Calculated properties

InCa in Pm-3m; r²SCAN+rVV10; average volume per atom: 27.8 Å³/atom
ErSmO3 in Pnma; r2SCAN; average volume per atom: 14.2 Å³/atom
Cu8BiAg16P7S32 in I-4; r²SCANh; average volume per atom: 20.4 Å³/atom
SnIn2ZnP4 in I-42m; r²SCAN+rVV10; average volume per atom: 23.9 Å³/atom
Zn2PtHf in F-43m; r2SCAN; average volume per atom: 15.9 Å³/atom
PtSe4 in P21/c; r²SCAN+rVV10; average volume per atom: 22.8 Å³/atom
IrSnSe in P21/c; r²SCANh; average volume per atom: 20.1 Å³/atom
La3CuSnS7 in P63; r2SCAN; average volume per atom: 23.7 Å³/atom
Li2NiTiO4 in P2/m; r²SCAN+U; average volume per atom: 9.0 Å³/atom
Nb7RuSi8O32 in I-42m; PBEsol; average volume per atom: 10.6 Å³/atom
Ru48Mo16N in P3m1, nonmagnetic calculation; r2SCAN; average volume per atom: 13.9 Å³/atom
V3GaN2 in P63/mmc; r2SCAN; average volume per atom: 10.9 Å³/atom
LuCaF5 in C2/c; r2SCAN; average volume per atom: 17.0 Å³/atom
PtCd7Hg8Te8Se8 in P1; r²SCAN+rVV10; average volume per atom: 30.9 Å³/atom
BeCaSe2 in I-42d; HSE06; average volume per atom: 22.1 Å³/atom
Cd(C4H3O2N2)Cl·H2O in P21/c; r²SCAN+rVV10; average volume per atom: 10.7 Å³/atom; vs lab value: volume = 11.52 Å³/atom (293 K, diffraction)
Rb2AlF5 (dirubidium pentafluoroaluminate) in Pnma; r2SCAN; average volume per atom: 15.3 Å³/atom
LiSrAlF6 (lithium strontium hexafluoroaluminate) in P-31c; r2SCAN; average volume per atom: 12.7 Å³/atom
Hg11Cs12GeSb12Se36 in Cm; HSE06; average volume per atom: 34.5 Å³/atom
Sr2IrO4 (distrontium iridium tetroxide) in I4/mmm; r2SCAN; average volume per atom: 13.8 Å³/atom; vs lab value: Sr2IrO4 (I41/acd): volume = 13.89 Å³/atom (diffraction)
GaPdTb in Pnma; r2SCAN; average volume per atom: 19.6 Å³/atom
YSb3Te6 in P21/m; r²SCAN+rVV10; average volume per atom: 33.3 Å³/atom
olivine lithium cobalt arsenate; r²SCAN+U; average volume per atom: 10.9 Å³/atom
ordered CuGaTe1.5Se0.5 in C2; HSEsol; average volume per atom: 25.3 Å³/atom
Y3WP4O16 in P1; r2SCAN; average volume per atom: 11.4 Å³/atom
Mg2O5S in C2/m; r2SCAN; average volume per atom: 12.6 Å³/atom
Hf4CaN6 in C2/m; r2SCAN; average volume per atom: 13.0 Å³/atom
β-zirconium chloronitride; optB86b-vdW; average volume per atom: 17.3 Å³/atom; vs lab value: volume = 17.29 Å³/atom (diffraction)
LaCu6Si2 in P4/mmm; r2SCAN; average volume per atom: 14.6 Å³/atom
ordered Cd0.5Zn0.5SnAs2 in I-4; HSE06+D3; average volume per atom: 25.7 Å³/atom
SnZnAsP in I212121; r2SCAN; average volume per atom: 23.9 Å³/atom
TiAl8C7 in R-3m; r2SCAN; average volume per atom: 11.3 Å³/atom